First-principles data

When Ni2PCl (space group No. 115) is calculated with PBE, the formation energy from the elements is -0.24 eV/atom.
We ran PET-MAD-S 1.6 (machine-learned potential) on rock-salt NaCl (space group Fm-3m) (+1% uniaxial strain along [001]) and found that its atomic volume is 22.1 A^3/atom. Experimentally, unstrained NaCl (Fm-3m) has a volume of 22.43 Å³/atom (298 K, diffraction).